{"compound": "(110) B1 sodium hydride surface", "system": "6.8 Å film", "method": "revPBE", "electron affinity [eV]": 1.2}
{"compound": "monoclinic Sc5AlN6", "space_group": "C2/m", "method": "PET-OMAD-S+D3(BJ) (machine-learned potential)", "energy of formation [eV/atom]": -2.1}
{"compound": "orthorhombic TiWO5", "space_group": "Pmc2_1", "method": "PBEsol", "lattice constant a [Å]": 3.449, "lattice constant b [Å]": 5.442, "lattice constant c [Å]": 11.94}
{"compound": "(11-20) trigonal BaAg2S2 surface", "space_group": "P-3m1", "system": "4.4 Å film", "method": "PBE", "ionization energy [eV]": 3.9}
{"compound": "cubic Al2Ru", "space_group": "Fm-3m", "method": "PBEsol", "calculated band gap [eV]": 0.0, "experiment": "Al2Ru (Fddd): band gap 0.3 eV (polycrystal, 95% dense, Arrhenius fit of resistivity above 500 K)"}
{"compound": "(010) monoclinic InGa3N4 surface", "space_group": "Cm", "system": "4.9 Å film", "method": "PBEsol", "calculated band gap [eV]": 0.9, "experiment": "In0.25Ga0.75N (alloy, wurtzite, P63mc): band gap 2.71 eV (film, spectroscopic ellipsometry)"}
{"compound": "WMoO6", "space_group": "P4mm", "system": "neutral Mo-on-W antisite, 32-atom cell, from the pure elements", "method": "WC", "remark": "doubtful: it includes the strain energy of another functional's geometry", "defect formation energy [eV]": 1.0}
{"compound": "monoclinic Ga3PAs2", "space_group": "Cm", "system": "Cd(Ga) (site 3 of 4), 5.56% Cd", "method": "r2SCAN", "lattice constant a [Å]": 6.892, "lattice constant b [Å]": 11.85, "lattice constant c [Å]": 6.906, "mean distance from the doped site to its 4 nearest neighbours [Å]": 2.558, "change in volume per atom [%]": 1.142}